First-principles data

compound; space group; case; experiment; method; volume [Å³ per atom]
ordered Ga0.5Al0.5Te; I4/mcm; -; -; PBEsol; 26.5
In3Cu2Ti3; P-62m; (0001) in-plane biaxial strain of -0.8%; -; HSE06; 17.2
Ag2CdSiS4; I-42m; -; -; PBEsol; 21.6
Zn3Ni2Nb2; C2/m; +1% strain applied along the [010] axis; -; r2SCAN; 14.0
CuPd2Ta; I4/mmm; -; -; PET-OMat-S (machine-learned potential); 14.9
HfTiS2Se2; P-3m1; -0.5% biaxial strain in the (0001) plane; -; rev-vdW-DF2; 21.5
C12H36Cl12O6S6Tc3; P-1; -; -; BEEF-vdW; 14.7
Cu3V; Fm-3m; -; -; PBEsol; 11.8
CoIn8; P-62m; -1.5% biaxial strain in the (0001) plane; -; PBEsol; 22.6
CO2; P42/mnm; at 4 GPa; CO2 (Pa-3) at ambient pressure: volume 14.82 Å³/atom (150 K, diffraction); LDA; 10.4
KBaBi; P-62m; -; -; r2SCAN; 42.8
Zn5HgSSe5; R3; -; -; PBEsol; 22.7
TaCo; Pnma; -; -; HSE06; 14.0
AuFeTi4; P4/mmm; -; -; r2SCAN; 15.5
rhombohedral NbKO3; -; (11-20) in-plane biaxial strain of -1.5%; unstrained NbKO3 (P4mm): volume 12.98 Å³/atom (diffraction); LDA; 12.2
TaCuLi2Se2S2; Fmm2; -; -; r2SCAN; 22.0
Sn4LiNaCl10; I422; pressure: 2 GPa; -; PBEsol; 22.7
ordered Si0.5Ge0.4Sn0.1; Imm2; pressure: 4 GPa; -; GAM; 22.0
Al9Tl3N2; P-3m1; -; -; HSE06; 18.4
ZnNaRbO2; C2/c; -; -; MACE-MPA-0 (machine-learned potential); 16.6
WSn3S6Se2; Pm; -; -; rev-vdW-DF2; 23.2
C12H14Cl2N2O8; P-1; pressure: 1.5 GPa; C12H14Cl2N2O8 (P-1) at ambient pressure: volume 10.17 Å³/atom (120 K, diffraction); r2SCAN+D3(BJ); 9.2
Ti2Ta; Fd-3m; -; -; PBEsol; 16.8
In4SiO8; C2/m; -; -; r2SCAN; 13.0
PbRhSc; Pnma; -; -; PBEsol; 19.6
TaMo3C2N2; R-3m; -; -; r2SCAN; 10.5
ScBa2C4; I4/mmm; -; -; PBEsol; 19.1
HgCu2SiSSe3; Cm; -; -; PBEsol; 21.3
V5Hf; Cmmm; -; -; BEEF-vdW; 15.0
Ag7PrO12; Im-3; -; -; SevenNet-l3i5 (machine-learned potential); 12.8
Pd4In3Sn3; P2/c; -; -; HSE06; 20.5
WTa3Si2C6; P3m1; -; -; PBEsol; 12.5